Simulation summary

monoclinic Au4Ga4Se7Te in Pm was studied in SevenNet-l3i5 (machine-learned potential), where its polycrystalline shear modulus in the Voigt-Reuss-Hill approximation equals 5.80 GPa, its VRH-averaged elastic modulus E equals 15.79 GPa, its Poisson's ratio from the Hill-averaged bulk and shear moduli equals 0.360, its longitudinal wave velocity of the polycrystalline aggregate equals 2.053 km s⁻¹, its transverse elastic wave velocity in the polycrystal equals 0.959 km s⁻¹ and its Debye temperature from elastic constants equals 105.0 K.
hexagonal GaN2NiTi4 in P-6m2 was studied in PET-OMat-S (machine-learned potential), where its polycrystalline shear modulus in the Voigt-Reuss-Hill approximation equals 83.27 GPa, its VRH-averaged elastic modulus E equals 213.1 GPa, its elastic stiffness constant C11 equals 281.0 GPa, its elastic stiffness constant C12 equals 91.70 GPa, its elastic stiffness constant C13 equals 110.0 GPa and its elastic stiffness constant C33 equals 263.3 GPa.
In5N4P in I-4m2 was studied in MACE-MPA-0 (machine-learned potential), where its polycrystalline shear modulus in the Voigt-Reuss-Hill approximation equals 32.37 GPa, its VRH-averaged elastic modulus E equals 87.34 GPa, its elastic stiffness constant C11 equals 155.2 GPa, its elastic stiffness constant C12 equals 50.23 GPa, its elastic stiffness constant C13 equals 84.01 GPa and its elastic stiffness constant C33 equals 120.3 GPa.
tetragonal As3KZn4 in P4/mmm was studied in PET-OMat-S (machine-learned potential), where its polycrystalline shear modulus in the Voigt-Reuss-Hill approximation equals 12.60 GPa, its VRH-averaged elastic modulus E equals 32.85 GPa, its elastic stiffness constant C11 equals 70.71 GPa, its elastic stiffness constant C12 equals 9.48 GPa, its elastic stiffness constant C13 equals 15.13 GPa and its elastic stiffness constant C33 equals 38.09 GPa.
Within SevenNet-0 (machine-learned potential), trigonal CoNiP4W2 in P-3m1 is found to have a polycrystalline shear modulus in the Voigt-Reuss-Hill approximation of 38.31 GPa, a VRH-averaged elastic modulus E of 107.3 GPa, an elastic stiffness constant C11 of 190.9 GPa, an elastic stiffness constant C12 of 162.1 GPa, an elastic stiffness constant C13 of 164.8 GPa and an elastic stiffness constant C33 of 288.0 GPa.
Within SevenNet-0 (machine-learned potential), In3Al4As4Sb3 in R3m is found to have a polycrystalline shear modulus in the Voigt-Reuss-Hill approximation of 18.03 GPa, a VRH-averaged elastic modulus E of 48.09 GPa, an elastic stiffness constant C11 of 74.83 GPa, an elastic stiffness constant C12 of 35.48 GPa, an elastic stiffness constant C13 of 33.45 GPa and an elastic stiffness constant C33 of 79.38 GPa.
Within PBEsol, cubic Cl6Cs2CuSb in Fm-3m is found to have a polycrystalline shear modulus in the Voigt-Reuss-Hill approximation of 12.13 GPa, a VRH-averaged elastic modulus E of 32.77 GPa, a Poisson's ratio from the Hill-averaged bulk and shear moduli of 0.351, a longitudinal wave velocity of the polycrystalline aggregate of 3.597 km s⁻¹ and a transverse elastic wave velocity in the polycrystal of 1.725 km s⁻¹.
trigonal Cd2Mg4STe5 in P3m1 was studied in PET-MAD-S 1.6 (machine-learned potential), where its polycrystalline shear modulus in the Voigt-Reuss-Hill approximation equals 23.14 GPa, its VRH-averaged elastic modulus E equals 60.21 GPa, its elastic stiffness constant C11 equals 84.12 GPa, its elastic stiffness constant C12 equals 33.90 GPa, its elastic stiffness constant C13 equals 32.09 GPa and its elastic stiffness constant C33 equals 89.67 GPa.
CoNiP in P4/nmm was studied in MACE-MPA-0 (machine-learned potential), where its polycrystalline shear modulus in the Voigt-Reuss-Hill approximation equals 74.00 GPa, its VRH-averaged elastic modulus E equals 199.1 GPa, its elastic stiffness constant C11 equals 273.8 GPa, its elastic stiffness constant C12 equals 187.5 GPa, its elastic stiffness constant C13 equals 159.6 GPa and its elastic stiffness constant C33 equals 385.9 GPa.
Within MACE-MPA-0 (machine-learned potential), orthorhombic CuY in Cmcm is found to have a polycrystalline shear modulus in the Voigt-Reuss-Hill approximation of 21.05 GPa, a VRH-averaged elastic modulus E of 56.60 GPa, a Poisson's ratio from the Hill-averaged bulk and shear moduli of 0.344, a longitudinal wave velocity of the polycrystalline aggregate of 3.919 km s⁻¹, a transverse elastic wave velocity in the polycrystal of 1.909 km s⁻¹ and a Debye temperature from elastic constants of 228.2 K. In the lab, CuY (Pm-3m) shows a Poisson's ratio of 0.3 (from measured elastic constants). In the lab, CuY (Pnma) shows a Debye temperature of 260 K (calorimetric, calorimetry 2-80 K).
Within MACE-MPA-0 (machine-learned potential), trigonal NbTa5 in P-3m1 is found to have a polycrystalline shear modulus in the Voigt-Reuss-Hill approximation of 31.72 GPa, a VRH-averaged elastic modulus E of 90.23 GPa, an elastic stiffness constant C11 of 232.5 GPa, an elastic stiffness constant C12 of 170.7 GPa, an elastic stiffness constant C13 of 174.3 GPa and an elastic stiffness constant C33 of 237.5 GPa.
rhombohedral BiBr6InNa2 in R3 was studied in MACE-MPA-0 (machine-learned potential), where its polycrystalline shear modulus in the Voigt-Reuss-Hill approximation equals 4.91 GPa, its VRH-averaged elastic modulus E equals 13.27 GPa, its elastic stiffness constant C11 equals 21.96 GPa, its elastic stiffness constant C12 equals 12.49 GPa, its elastic stiffness constant C13 equals 11.57 GPa and its elastic stiffness constant C33 equals 19.10 GPa.
rhombohedral Ge5SSe3Te in R3m was studied in SevenNet-l3i5 (machine-learned potential) (remark: doubtful: it relaxed to a cell whose proportions differ from the given one's by over 8%), where its polycrystalline shear modulus in the Voigt-Reuss-Hill approximation equals 12.47 GPa, its VRH-averaged elastic modulus E equals 32.70 GPa, its elastic stiffness constant C11 equals 73.99 GPa, its elastic stiffness constant C12 equals 28.61 GPa, its elastic stiffness constant C13 equals 21.13 GPa and its elastic stiffness constant C33 equals 23.05 GPa.
monoclinic Ba2MgS4Sr in P2/m was studied in PET-MAD-S 1.6+D3(BJ) (machine-learned potential), where its polycrystalline shear modulus in the Voigt-Reuss-Hill approximation equals 29.64 GPa, its VRH-averaged elastic modulus E equals 75.08 GPa, its Poisson's ratio from the Hill-averaged bulk and shear moduli equals 0.267, its longitudinal wave velocity of the polycrystalline aggregate equals 4.861 km s⁻¹, its transverse elastic wave velocity in the polycrystal equals 2.742 km s⁻¹ and its Debye temperature from elastic constants equals 302.3 K.
Within PBEsol, rhombohedral Al2HfMnO6 in R3 (remark: not the ground state) is found to have a polycrystalline shear modulus in the Voigt-Reuss-Hill approximation of 90.76 GPa, a VRH-averaged elastic modulus E of 234.1 GPa, an elastic stiffness constant C11 of 366.9 GPa, an elastic stiffness constant C12 of 176.1 GPa, an elastic stiffness constant C13 of 98.43 GPa and an elastic stiffness constant C33 of 249.5 GPa.
Within PBEsol, monoclinic CuHgInTe3 in Cm is found to have a polycrystalline shear modulus in the Voigt-Reuss-Hill approximation of 18.05 GPa, a VRH-averaged elastic modulus E of 48.06 GPa, a Poisson's ratio from the Hill-averaged bulk and shear moduli of 0.331, a longitudinal wave velocity of the polycrystalline aggregate of 3.248 km s⁻¹, a transverse elastic wave velocity in the polycrystal of 1.633 km s⁻¹ and a Debye temperature from elastic constants of 173.3 K.
hexagonal LiPSr in P63/mmc was studied in PBEsol, where its polycrystalline shear modulus in the Voigt-Reuss-Hill approximation equals 39.28 GPa, its VRH-averaged elastic modulus E equals 92.54 GPa, its elastic stiffness constant C11 equals 109.8 GPa, its elastic stiffness constant C12 equals 21.07 GPa and its elastic stiffness constant C13 equals 25.49 GPa.
Within SevenNet-0 (machine-learned potential), orthorhombic As2GeLa6 in Amm2 is found to have a polycrystalline shear modulus in the Voigt-Reuss-Hill approximation of 8.56 GPa, a VRH-averaged elastic modulus E of 24.32 GPa, a Poisson's ratio from the Hill-averaged bulk and shear moduli of 0.421, a longitudinal wave velocity of the polycrystalline aggregate of 3.102 km s⁻¹, a transverse elastic wave velocity in the polycrystal of 1.143 km s⁻¹ and a Debye temperature from elastic constants of 124.7 K.
monoclinic As2B2In3Sb3 in Cm was studied in PET-OMAD-S (machine-learned potential), where its polycrystalline shear modulus in the Voigt-Reuss-Hill approximation equals 28.02 GPa, its VRH-averaged elastic modulus E equals 72.97 GPa, its Poisson's ratio from the Hill-averaged bulk and shear moduli equals 0.302, its empirically estimated Vickers hardness equals 4.231 GPa, its longitudinal wave velocity of the polycrystalline aggregate equals 4.058 km s⁻¹ and its transverse elastic wave velocity in the polycrystal equals 2.162 km s⁻¹.
orthorhombic Au3Cu in Pmmn was studied in EAM (force field), where its polycrystalline shear modulus in the Voigt-Reuss-Hill approximation equals 33.10 GPa, its VRH-averaged elastic modulus E equals 92.60 GPa, its Poisson's ratio from the Hill-averaged bulk and shear moduli equals 0.399, its longitudinal wave velocity of the polycrystalline aggregate equals 3.379 km s⁻¹, its transverse elastic wave velocity in the polycrystal equals 1.386 km s⁻¹ and its Debye temperature from elastic constants equals 186.2 K.
tetragonal Ga2N5Sc3 in I-4m2 was studied in PBEsol, where its polycrystalline shear modulus in the Voigt-Reuss-Hill approximation equals 55.77 GPa, its VRH-averaged elastic modulus E equals 149.9 GPa, its elastic stiffness constant C11 equals 274.7 GPa, its elastic stiffness constant C12 equals 68.79 GPa and its elastic stiffness constant C13 equals 134.8 GPa.
Within PET-OMat-S+D3(BJ) (machine-learned potential), cubic LiRhTaTl in F-43m is found to have a polycrystalline shear modulus in the Voigt-Reuss-Hill approximation of 62.74 GPa, a VRH-averaged elastic modulus E of 165.9 GPa, an elastic stiffness constant C11 of 203.6 GPa, an elastic stiffness constant C12 of 131.9 GPa, an elastic stiffness constant C44 of 91.21 GPa and a Poisson's ratio from the Hill-averaged bulk and shear moduli of 0.323.
cubic FMg6NSiSn in F-43m was studied in PBEsol, where its polycrystalline shear modulus in the Voigt-Reuss-Hill approximation equals 39.75 GPa, its VRH-averaged elastic modulus E equals 99.54 GPa, its elastic stiffness constant C11 equals 118.0 GPa, its elastic stiffness constant C12 equals 41.39 GPa, its elastic stiffness constant C44 equals 40.74 GPa and its Poisson's ratio from the Hill-averaged bulk and shear moduli equals 0.252.
orthorhombic CaFeGe2Ir in F222 (F222 site ordering) was studied in PET-OMat-S (machine-learned potential), where its polycrystalline shear modulus in the Voigt-Reuss-Hill approximation equals 54.42 GPa, its VRH-averaged elastic modulus E equals 139.0 GPa, its highest zone-center phonon frequency of the computed cell equals 289.3 cm-1, its total energy with respect to the I-4m2-ordered phase equals -7.483 meV per atom, its Poisson's ratio from the Hill-averaged bulk and shear moduli equals 0.277 and its longitudinal wave velocity of the polycrystalline aggregate equals 4.638 km s⁻¹.